formula  symmetry  system  method  remark  result  lab value
Bi2 Hg1 Sn2  I4/mmm  -  r2SCAN+rVV10  -  formation energy 0.17 eV/atom  -
Bi3 Pd12 Y1  P4/mmm  -  r²SCAN  -  shear modulus 41 GPa; Young's modulus 113 GPa  -
Cu2 S3 Si1  Cmc2_1  -  phonons at Γ and the response to a field (r2SCAN)  -  static permittivity, as AMSET was given it 9.5; polar phonon's effective energy 50 meV  -
A15 V3Au  Pm-3n  -  r²SCAN  -  largest atomic moment 1.16 μB; magnetisation 0.00 T; size of the spin polarisation at Fermi level 0.00 %; lead of parallel spins over the best other order -42 meV per magnetic atom  -
O7 Sr1 V3  Pmmn  -  r²SCAN  -  volume 13.5 Å³/atom  volume = 13.38 Å³/atom (150 K, diffraction)
Ag1 As1 In2 Se2  I-4m2  -  r2SCAN+rVV10  -  bulk modulus 55 GPa  -
Ni2TaAl  Fm-3m  -  r²SCAN  -  theoretical band gap 0.00 eV  band gap = 0 eV (Heusler, a metal, no gap)
CaCuP  P63/mmc  -  r²SCAN  -  spin polarisation of the current, negative for the minority spin 0.00 %; lowest plasma frequency of any direction 0.32 eV; highest plasma frequency of any direction 0.59 eV; resistivity times mean free path 535.2 10⁻¹⁶ Ω m²; resistivity times mean free path, along the best axis 435.2 10⁻¹⁶ Ω m²; resistivity times mean free path, along the worst axis 989.9 10⁻¹⁶ Ω m²  -
Co5 Fe11  Pm-3m  -  r²SCAN  -  formation energy -0.15 eV/atom  -
Ca1 O3 Zn2  Cmc2_1  -  phonons at Γ and the response to a field (r2SCAN)  -  static permittivity, as AMSET was given it 8.8; polar phonon's effective energy 68 meV  -
Hf2 Pt1  I4/mmm  -  G0W0@r2SCAN  -  lifetime of electrons at 2 eV by G0W0 9.2 fs; inelastic mean free path of electrons at 2 eV by G0W0 3.3 nm; inelastic mean free path of electrons at 5 eV by G0W0 0.8 nm; lifetime of holes at 2 eV by G0W0 3.2 fs; inelastic mean free path of holes at 2 eV by G0W0 1.4 nm  -
ZnGeAsP  Cc  -  HSE06  -  volume 21.4 Å³/atom  -
InSbTe3  R3m  gap: own, wavelength: 589, thickness: 500  r2SCAN with independent particles and HSEsol's gap, where absorption reaches 1 per μm  by direct transitions alone, 0.73 eV above the indirect gap  photon energy at which absorption reaches 1 per μm 0.96 eV  -
C4 Hf4 Zr1  I4/m  -  the Boltzmann equation for a metal (on r2SCAN's electron-phonon coupling, with PBEsol's spin-orbit correction)  -  mean free path of electrons at 300 K in r2SCAN, with any correction for spin-orbit coupling 10.7 nm; phonon-limited resistivity at 300 K 24.29 μΩ cm; resistivity at 300 K of a square wire 8 nm wide in r2SCAN, with any correction for spin-orbit coupling 42.1 μΩ cm; Drude lifetime of the electrons at 300 K in r2SCAN, with any correction for spin-orbit coupling 18.2 fs; ratio of the highest to the lowest resistivity by direction in r2SCAN, with any correction for spin-orbit coupling 1.01; phonon-limited resistivity at 300 K along the best direction in r2SCAN, with any correction for spin-orbit coupling 24.19 μΩ cm  -
C2 Hf1 Mo1  P6_3/mmc  -  r²SCAN  -  magnetic moment 0.00 μB/atom  -
Ge1 O6 Sn2  P4_2/mnm  temperature: 300  HSE06  -  lattice thermal conductivity in its best direction at 300 K by the Boltzmann equation in HSE06 33.43 W/(m K); mean lattice thermal conductivity with one isotope of each element at 300 K by the Boltzmann equation in HSE06 30.51 W/(m K); share of the heat-carrying phonons' scattering that is by four-phonon collisions at 300 K by the Boltzmann equation in HSE06 2.8 %; free path beyond which half of the heat is carried at 300 K by the Boltzmann equation in HSE06 82.2 nm; lattice thermal conductivity along a at 300 K by the Boltzmann equation in HSE06 27.13 W/(m K); lattice thermal conductivity along b at 300 K by the Boltzmann equation in HSE06 27.13 W/(m K)  -